Calculated properties

When Bi2O(SO4)Cl2 [C2/c] is calculated with r2SCAN meta-GGA, the volume is 17.5 Å³ per atom.
When NaFe2O3 [P-1] is calculated with r2SCAN meta-GGA, the maximum local magnetic moment is 3.55 μB, the saturation magnetization is 0.00 T and the energy change from FM to the most stable non-FM ordering is -56 meV per magnetic atom.
We ran r2SCAN meta-GGA on Li2OsO3 [C2/m] and found that its calculated density is 8.14 g/cm³, its cohesion energy is 4.94 eV/atom and its DOS at the Fermi level is 0.09 per eV per atom.
When EuLu2ZnAl2 [I4/mmm] is calculated with r2SCAN meta-GGA, the ΔHf is -0.36 eV/atom.
We ran r2SCAN meta-GGA on Fe5N [I4/m] and found that its net spin moment is 2.24 Bohr magnetons per atom.
In experiments on BeO (wurtzite, P63mc), the bulk modulus is 222.83 GPa (298 K, isothermal, Hill average from single-crystal constants, ultrasonic pulse). When BeO [Cmc21] is calculated with r2SCAN meta-GGA, the bulk elastic modulus is 221 GPa.
When Li2MnCl4 [Imma] is calculated with r²SCAN+U, the ΔHf is -1.88 eV/atom.
We ran DFT (PBE) on La2Cu2I [R-3m] and found that its calculated density is 6.29 g/cm³, its formation energy with respect to competing phases is 11 meV per atom, its cohesion energy is 3.96 eV/atom and its DOS at the Fermi level is 0.77 per eV per atom.
We ran r2SCAN meta-GGA on AgMnF5 [C2/c] and found that its calculated density is 4.41 g/cm³, its formation energy with respect to competing phases is -6 meV per atom, its cohesion energy is 3.76 eV/atom and its DOS at the Fermi level is 0.22 per eV per atom.
We ran r2SCAN meta-GGA on Li2CaYbBi2 [P-3m1] and found that its volume is 25.7 Å³ per atom.
We ran r²SCAN+rVV10 on AgAlCl5 [C2/m] and found that its volume is 26.6 Å³ per atom.
We ran HSE06 hybrid DFT on Sr2SmAlO5 [Fmmm] and found that its ΔHf is -3.12 eV/atom.
We ran r2SCAN meta-GGA on Ba2SrMoO6 [P2_1/c] and found that its shear modulus μ is 37 GPa and its E-modulus is 100 GPa.
When L12 LuPt3 [Pm-3m] is calculated with r2SCAN meta-GGA, the calculated density is 18.98 g/cm³, the cohesion energy is 6.46 eV/atom and the DOS at the Fermi level is 0.74 per eV per atom.
When KMgH3 [Pm-3m] (start: HSE06) is calculated with G0W0@HSE06, the lowest direct HSE06+G0W0 bandgap is 7.64 eV and the difference between the lowest direct and fundamental band gaps (E_dir − Eg) from G₀W₀ on top of HSE06 is 2.23 eV.
When NaScSe2 [P3m1] is calculated with r2SCAN meta-GGA, the volume is 23.0 Å³ per atom.
When Zn2P2Se6 [R-3] is calculated with r²SCAN+rVV10, the shear modulus μ is 18 GPa and the E-modulus is 46 GPa.
When KFeTe2 [C2/m] is calculated with r2SCAN meta-GGA, the energy change from FM to the most stable non-FM ordering is -361 meV per magnetic atom.
We ran r²SCAN+rVV10 on NaV2HTe2 [P4/mmm] and found that its net spin moment is 0.00 Bohr magnetons per atom.
When Ba2Fe2O5 [Amm2] is calculated with r2SCAN meta-GGA, the calculated density is 5.84 g/cm³, the formation energy with respect to competing phases is 95 meV per atom and the cohesion energy is 5.30 eV/atom.
When CuAuSe4 (P21/m) is measured, the volume is 21.67 Å³/atom (diffraction). We ran r2SCAN meta-GGA on CuAuSe4 [P2_1/m] and found that its volume is 22.6 Å³ per atom.
We ran r2SCAN meta-GGA on Zr3Ta5V16 [P3m1] and found that its bulk elastic modulus is 182 GPa.
We ran r2SCAN meta-GGA on UOsIrBe2 [P4/nmm] and found that its volume is 14.5 Å³ per atom.
When MnV5O6 [Pmmm] is calculated with r²SCAN+U, the volume is 10.2 Å³ per atom.
Experiment gives Nb2SiTe4 (P21/c) a band gap of 0.39 eV (monoclinic layered, 77 K, scanning tunnelling spectroscopy). We ran DFT (PBE) on Nb2SiTe4 [P2_1/c] and found that its calculated Eg is 0.25 eV.
We ran r2SCAN meta-GGA on UBeAl [C2/m] (spin polarisation off) and found that its volume is 16.1 Å³ per atom.
We ran r2SCAN meta-GGA on TlCrF4 [P4/mmm] and found that its calculated density is 5.94 g/cm³ and its cohesion energy is 4.25 eV/atom.
We ran HSE06 hybrid DFT on NbSe2Cl2 [C2/m] and found that its calculated smallest direct gap is 1.59 eV.
When Ca2(CN2)Te [C2/m] is calculated with DD-RSH-CAM with spin-orbit coupling, the calculated energy by which the lowest direct gap exceeds the band gap with the DD-RSH-CAM functional is 0.08 eV.
When TiCoH4 [P4/nmm] (compare: mixture) is calculated with BEEF-vdW against the same mixture, the reaction energy for formation from competing phases with the BEEF-vdW functional is 133 meV per atom.
We ran HSE06 hybrid DFT on CsCuMg2Se3 [P4_2/mmc] and found that its volume is 27.3 Å³ per atom.
In experiments on Li2O (Fm-3m), the volume is 8.22 Å³/atom (diffraction). When Li2O [Cmcm] is calculated with r2SCAN meta-GGA, the volume is 8.4 Å³ per atom.